Computed values

Compound	Symmetry	Case	Theory	Remark	Result	lab value
sodium manganese nickel fluoride (Na2MnNiF6)	R-3, #148	-	PBE+U	-	volume 12.9 Å³ per atom	-
GeO4Si	Pmn21, #31	sheared by +3% between the [001] and [100] axes	PBEsol	-	hole mass (harmonic mean over directions) 1.255 m_e; energy relative to the unstrained cell 4.309 meV/atom; shear stress 5.328 GPa	-
AlB2-type scandium diboride	P6/mmm, #191	-	r²SCAN	-	lowest optical phonon at the zone centre (negative if imaginary) 418.8 cm⁻¹	-
silver gallium iron telluride (Ag2GaFeTe4)	I-4, #82	-	PET-OMat-S (machine-learned potential)	-	shear modulus (Hill average) 11.62 GPa; Young's modulus (Hill average) 31.67 GPa; elastic constant C11 49.01 GPa; elastic constant C12 35.06 GPa; elastic constant C13 32.87 GPa; elastic constant C33 46.54 GPa	-
yttrium scandium indium nitride (YScInN3)	P3m1, #156	-	PBE	-	shear modulus (Hill average) 95.89 GPa; Young's modulus (Hill average) 242.1 GPa; elastic constant C11 328.2 GPa; elastic constant C12 102.7 GPa; elastic constant C13 85.02 GPa	-
FeCoPt intermetallic	Imm2, #44	-	PBE	doubtful: it includes the strain energy of another functional's geometry	energy of formation -0.06 eV per atom	-
tantalum diselenide (TaSe2)	-	isolated sheet, uniaxially strained in-plane by +2%, normal to a shortest lattice vector	PBE	-	lowest optical phonon at the zone centre (negative if imaginary) 128.9 cm⁻¹	-
MoTiSi2	R-3m	-	PBE	-	density of states within about 0.2 eV of the Fermi level 0.608 states/eV per atom; mean Fermi velocity 3.563 10⁵ m/s	-
BrCl2Cs3	P-6m2, #187	-	r²SCAN	-	computed band gap 4.83 eV	-
tetragonal strontium hafnate	-	-	PBE	-	volume 13.9 Å³ per atom	-
magnesium metasilicate (MgSiO3)	R3c, #161	-	PBEsol	doubtful	elastic constant C13 115.3 GPa	-
HfSeTe	-	isolated sheet	HSE06	-	computed band gap 0.83 eV	-
InGa2AlAs4	P-4m2	-3.6% uniaxial strain along [100], other dimensions held	PW91	-	computed band gap 0.20 eV	-
AlGaPSb	R3m, #160	(10-10)-plane biaxial strain: +1.5%	PET-OMat-S (machine-learned potential)	-	lowest optical phonon at the zone centre (negative if imaginary) 70.01 cm⁻¹	-
Ga2SSe	P-6m2, #187	-	GW (G0W0 from PBE)	-	computed band gap 2.14 eV	-
sodium scandium zirconium oxide (NaScZr2O6)	Pmm2, #25	-	PBEsol	-	hole mass (harmonic mean over directions) 1.880 m_e	-
thallium lithium bismuth chloride (Tl2LiBiCl6)	P4/mmm, #123	-	HSE06@PBE	-	computed band gap 2.17 eV	-
C2N3V3Zr2	I4mm, #107	with the lattice vectors of Zr2Nb3C2N3	r²SCAN	-	density of states within about 0.2 eV of the Fermi level 0.608 states/eV per atom; spin polarisation near the Fermi level 62.06 %; largest spin moment on one atom 1.731 μB	-
calcium zinc nitride (Ca2ZnN2)	I4/mmm, #139	-	HSE06	-	computed band gap 1.61 eV	optical gap 1.6 eV (roughly, an indirect gap, at 300 K, by diffuse reflectance, on a polycrystal)
Au2CoAl intermetallic	P3m1, #156	at 2.5 GPa	PBEsol	-	volume 14.6 Å³ per atom	-
AsBiLaMn	I4/mmm, #139	-	PBEsol	-	density of states within about 0.2 eV of the Fermi level 1.105 states/eV per atom; largest spin moment on one atom 2.825 μB	-
ZrMoCN	P3m1	+3.38% shear strain between [11-20] and [1-100]	PBE	-	computed band gap 0.00 eV	-
AlAs3GaIn2Sb	Amm2, #38	Amm2 configuration, 100% heteroatomic pairs	r²SCAN	-	computed band gap 0.55 eV	-
Cu3SeTe2	P-6m2, #187	-	MACE-MPA-0 (machine-learned potential)	without LO-TO splitting	top optical phonon 225 cm⁻¹	-